Computed values

When SnGe<sub>3</sub>Si (space group Cm, No. 8) is calculated with r²SCANh, the calculated least direct gap is 1.19 eV, the calculated band gap with spin-orbit coupling is 1.12 eV, the density is 4.93 g/cm³ and the energy above competing phases is 49 meV/atom.

We ran r²SCAN+rVV10 on Bi<sub>2</sub>MgS<sub>4</sub> (space group Fd-3m, No. 227) and found that its volume is 25.9 Å³ per atom.

When TiInB (space group P-6m2) is calculated with r2SCAN meta-GGA, the shear modulus is 71 GPa and the Young's modulus is 179 GPa.

We ran r2SCAN meta-GGA on a CaZr<sub>2</sub>C<sub>2</sub>O(0 0 1) slab (space group P4/nmm, No. 129) and found that its work function is 1.45 eV.

When a dilute Lu solute in CoGa2 (space group P4/mmm) is calculated with r2SCAN meta-GGA, the heat of solution of Lu is -0.30 eV, the heat of solution of Lu at saturation is 1.45 eV and the change of volume by one atom of Lu is 1.4 Å³.

When Ga on Ge's site in AgInGeS4 (space group I-4) is calculated with r²SCAN, against HSE06's band edges, the defect's donor level, below the conduction-band bottom is 2.23 eV, the defect's acceptor level, above the valence-band top is 0.57 eV, the defect's deepest level, from the nearer band edge is 0.57 eV, the peak energy of the acceptor's emission is 1.78 eV and the defect's classical barrier to capture is 3.21 eV.

We ran DFT (PBEsol) on BaPd<sub>2</sub>Cd<sub>2</sub> (space group I4/mmm, No. 139) and found that its volume is 23.1 Å³ per atom.

We ran r2SCAN meta-GGA on a LaBiAl<sub>2</sub>O<sub>6</sub>(1 3 0) slab (space group Cmc2<sub>1</sub>, No. 36) and found that its surface energy is 1.35 J/m².

We ran r2SCAN meta-GGA on the neutral Si vacancy (V<sub>Si</sub>) in Ge<sub>2</sub>SiN<sub>4</sub> (space group P2<sub>1</sub>/m, No. 11) (Si-rich limit) and found that its formation energy is 9.41 eV.

When Sr<sub>4</sub>OsN<sub>4</sub> (space group P-1, No. 2) is calculated with r2SCAN meta-GGA, the volume is 17.9 Å³ per atom.

We ran G0W0@r²SCAN on KVO<sub>2</sub>(OH)<sub>2</sub> (space group Fdd2, No. 43) and found that its least direct gap by G0W0 from r2SCAN is 6.99 eV and its excess of the least direct gap over the band gap by G0W0 from r2SCAN is 0.00 eV.

When BiCuBr<sub>4</sub> (space group I4<sub>1</sub>/a, No. 88) is calculated with r2SCAN meta-GGA, the volume is 27.6 Å³ per atom.

When Ta<sub>3</sub>Nb<sub>4</sub>C<sub>7</sub> (space group P6<sub>3</sub>/m, No. 176) is calculated with r2SCAN meta-GGA, the formation energy is -0.68 eV per atom.

When SrHfGe<sub>2</sub>O<sub>7</sub> (space group C2, No. 5) is calculated with r²SCAN+rVV10, the density is 5.79 g/cm³, the energy above competing phases is 23 meV/atom and the cohesive energy is 6.07 eV/atom.

When Cs<sub>4</sub>Li<sub>4</sub>Cu<sub>2</sub>Ga<sub>2</sub>Se<sub>5</sub>S<sub>3</sub> (space group C2, No. 5) is calculated with r2SCAN meta-GGA, the volume is 25.0 Å³ per atom.

When TlSbO<sub>2</sub> (space group C2/c, No. 15) is calculated with the study of doping limits (r²SCAN+rVV10, against HSE06's band edges), the p-type doping limit above the valence-band top is 0.52 eV, the n-type doping limit below the conduction-band bottom is -0.12 eV and the lower doping limit is -0.12 eV.

When PbTiSiO<sub>5</sub> (space group C2/c, No. 15) is calculated with HSE06 hybrid DFT, the calculated band gap is 3.25 eV.

When a Co<sub>6</sub>GeSi(0 0 1) slab (space group Pmmn, No. 59) is calculated with r2SCAN meta-GGA, the surface energy is 1.59 J/m².

We ran r2SCAN meta-GGA on Ba<sub>3</sub>Be<sub>2</sub>ZnSi<sub>3</sub> (space group P-62m, No. 189) and found that its volume is 25.0 Å³ per atom.

When Ag<sub>3</sub>ReO<sub>4</sub>Se (space group P2<sub>1</sub>3, No. 198) is calculated with r2SCAN meta-GGA (remark: no self-trapped carrier was found), the electron self-trapping energy is 0.00 eV.

We ran r2SCAN meta-GGA on LaTaO4 (space group P21) and found that its electronic permittivity is 4.71, its lowest optical vibration at Γ is 50 cm⁻¹, its highest vibration at Γ, with the longitudinal shift is 885 cm⁻¹ and its mean frequency of the polar vibrations is 109 cm⁻¹. In the lab, LaTaO4 (monoclinic P21/c) shows an electronic permittivity of 4.63 (ceramic, 300 K, infrared reflectivity fit).

When La<sub>2</sub>ThO<sub>5</sub> (space group R-3m, No. 166) is calculated with r2SCAN meta-GGA, the density is 7.77 g/cm³, the energy above competing phases is 4 meV/atom and the cohesive energy is 7.37 eV/atom.

We ran r²SCAN+rVV10 on a neutral Y vacancy in CaY2Se4 (space group I-42d) (Y-rich) and found that its formation energy is 7.88 eV.

When Sr<sub>3</sub>Lu(BO<sub>3</sub>)<sub>3</sub> (space group R-3, No. 148) (site: Lu2) is calculated with a calculation of Ce³⁺'s light (r²SCAN+U ΔSCF and a learned potential's force constants), the width of each of Ce³⁺'s two emission bands at 300 K is 261 meV.

When Ti<sub>3</sub>B<sub>8</sub>O<sub>6</sub>N<sub>8</sub> (space group P-3, No. 147) is calculated with r2SCAN meta-GGA, the density is 2.86 g/cm³, the energy above competing phases is 67 meV/atom and the cohesive energy is 6.75 eV/atom.

When a Co<sub>3</sub>Ga(11-20) slab (space group P6<sub>3</sub>/mmc, No. 194) is calculated with r2SCAN meta-GGA, the work function is 4.53 eV.

When a neutral Pd vacancy in Sr7Pd5Pt12 (space group P-43m) (Pd-rich) is calculated with r2SCAN meta-GGA, the formation energy is -0.13 eV.

We ran HSE06 hybrid DFT on RbTaTeO<sub>6</sub> (space group P-31c, No. 163) and found that its calculated band gap is 4.04 eV.

When the neutral O vacancy (V<sub>O</sub>) in Ba<sub>13</sub>Nb<sub>14</sub>O<sub>42</sub> (space group P-1, No. 2) (O-rich limit) is calculated with r2SCAN meta-GGA, the formation energy is 6.69 eV.

When TaNi<sub>6</sub>Te<sub>2</sub> (space group C2/m, No. 12) (nonmagnetic calculation) is calculated with r2SCAN meta-GGA, the density is 9.78 g/cm³, the cohesive energy is 4.72 eV/atom and the states at Fermi level is 0.464 per eV per atom.

We ran r²SCAN+U on Mg3VO4 (space group Pm-3m) and found that its volume is 9.6 Å³ per atom.

We ran HSE06+D3 on BiInF<sub>8</sub> (space group C2, No. 5) and found that its net magnetic moment is 0.00 μB per atom.